Crystal & Symmetry & Functional & Volume [Å3/atom] & expt. \\
\hline
CaSn6Os2F6 (calcium tin osmium fluoride) & Fm-3m & DFT-r2SCAN & 19 & - \\
CaNi2O4 (calcium nickel oxide) & P21/m & DFT-r2SCAN & 11 & - \\
GaAlO3 (gallium aluminum oxide) & R32 & DFT-r2SCAN & 9 & - \\
K2AlOHF5 & P2 & r²SCAN+rVV10 & 13 & - \\
Ti3CN2 & Immm & DFT-r2SCAN & 10 & - \\
Nb-Cu-Ga-Al compound NbCuGaAl & Pmmm & DFT-r2SCAN & 15 & - \\
PaO2Br & Cmcm & DFT-r2SCAN & 22 & - \\
Pb2MoO4 & P21/c & r²SCAN+U & 17 & - \\
Sr2AuSb (strontium gold antimonide) & Fm-3m & DFT-r2SCAN & 31 & - \\
dicobalt phosphide (Co2P) & Fm-3m & DFT-PBEsol & 11 & Co2P (Pnma): volume = 10.92 Å³/atom (diffraction) \\
barium metaniobate (BaNb2O6) & Amm2 & DFT-r2SCAN & 14 & BaNb2O6 (P21/c): volume = 13.86 Å³/atom (diffraction) \\
SnHg2P2Se & I-4m2 & DFT-r2SCAN & 27 & - \\
AlIn7Li4Ge4Sb4 & P3m1 & r²SCAN+rVV10 & 26 & - \\
NaLi3Ag2Sb2 (sodium lithium silver antimonide) & P-4m2 & r²SCAN+rVV10 & 19 & - \\
ScZr2B4N & R3m & DFT-r2SCAN & 11 & - \\
CuZnTa2O7 (copper zinc tantalum oxide) & Pca21 & r²SCAN+U & 11 & - \\
Au4AgI4Cl & I212121 & DFT-r2SCAN & 38 & - \\
2H-niobium disulfide & - & optB86b-vdW & 19 & - \\
Ba5Bi6O18 (barium bismuth oxide) & C2/m & DFT-r2SCAN & 17 & - \\
LaBa2As2Br & P-3m1 & DFT-HSE06 & 35 & - \\
NaAgAl3Si & P4/nmm & DFT-r2SCAN & 20 & - \\
W2IrB2 (tungsten iridium boride) & Immm & r²SCAN+rVV10 & 11 & - \\
Co3GeSi5 & P-3m1 & DFT-r2SCAN & 13 & - \\
Ga2NiMgCu4S8 & I-4m2 & DFT-r2SCAN & 19 & - \\
Sm-Bi compound SmBi8 & P-3m1 & r²SCAN+rVV10 & 34 & - \\
TiFe3 & Fm-3m & DFT-r2SCAN & 12 & - \\
Ta2Ni2InGa & P-4m2 & DFT-r2SCAN & 16 & - \\
Hf5Te4 & I4/m & DFT-r2SCAN & 24 & - \\
CaGe2S2 & R-3m & r²SCAN+rVV10 & 24 & - \\
MgCdS2 & I-42d & DFT-HSE06 & 24 & - \\
LiMg2B4 (lithium magnesium boride) & R-3m & rev-vdW-DF2 & 11 & - \\
ZnAl2SnSb4 (zinc aluminum tin antimonide) & I-42m & DFT-r2SCAN & 30 & - \\